{"compound": "Co₃AgSn₃", "space_group": "Cm, #8", "method": "PET-OMat-S (machine-learned potential)", "volume per atom [Å³ per atom]": 17.4}
{"compound": "Ru4PdGa5", "space_group": "P4/mmm", "method": "r2SCAN meta-GGA", "volume per atom [Å³ per atom]": 13.7}
{"compound": "Ag₆AsPO₈", "space_group": "R3, #146", "system": "-4.5% isotropic strain within the (101̄0) plane", "method": "CHGNet 0.3.0 (machine-learned potential)", "volume per atom [Å³ per atom]": 14.4}
{"compound": "1T-hafnium(IV) telluride", "method": "r²SCAN+rVV10", "volume per atom [Å³ per atom]": 30.9}
{"compound": "HfTi₃SiC₂", "space_group": "Cmcm, #63", "method": "MACE-MPA-0 (machine-learned potential)", "volume per atom [Å³ per atom]": 13.4}
{"compound": "Pt₅Ag", "space_group": "Cmmm, #65", "method": "DFT (PBEsol)", "volume per atom [Å³ per atom]": 15.2}
{"compound": "Zr3NbAl2C2", "space_group": "P3m1", "method": "DFT (PBEsol)", "volume per atom [Å³ per atom]": 16.2}
{"compound": "ordered V₃Te₀.₅Se₀.₅", "space_group": "R3̄, #148", "method": "MACE-MPA-0 (machine-learned potential)", "volume per atom [Å³ per atom]": 13.9}
{"compound": "CdLi₅", "space_group": "P6̄2m, #189", "method": "DFT (PBEsol)", "volume per atom [Å³ per atom]": 18.3}
{"compound": "In4N3P", "space_group": "Cm", "system": "+2.4% biaxial strain in the (001) plane", "method": "N12", "volume per atom [Å³ per atom]": 18.0}
{"compound": "C₈H₉NOS", "space_group": "P1̄, #2", "system": "at p = 1.5 GPa", "method": "PET-MAD-S 1.6+D3(BJ) (machine-learned potential)", "volume per atom [Å³ per atom]": 8.8, "experiment": "C8H9NOS (P-1) at ambient pressure: volume = 10.35 Å³/atom (223 K, diffraction)"}
{"compound": "KAg₃ZnC₆N₆", "space_group": "P312, #149", "method": "r2SCAN meta-GGA", "remark": "doubtful: it relaxed to a cell whose proportions differ from the given one's by over 8%", "volume per atom [Å³ per atom]": 18.5}
{"compound": "CHBr₃", "space_group": "P6₃, #173", "system": "at p = 3 GPa", "method": "optPBE-vdW", "volume per atom [Å³ per atom]": 20.8}
{"compound": "ZrNiGe", "space_group": "Pnma", "system": "-1% uniaxial strain along [010]", "method": "DFT (PBEsol)", "volume per atom [Å³ per atom]": 15.2}
{"compound": "Ni₂Fe₂Co₂Pd", "space_group": "Pm, #6", "system": "Pm-type order, 42% pairs of dissimilar atoms", "method": "EAM (force field)", "volume per atom [Å³ per atom]": 11.8}
{"compound": "tetragonal silver gallium disulfide", "method": "PET-MAD-S 1.6+D3(BJ) (machine-learned potential)", "volume per atom [Å³ per atom]": 21.2, "experiment": "volume = 21.15 Å³/atom (diffraction)"}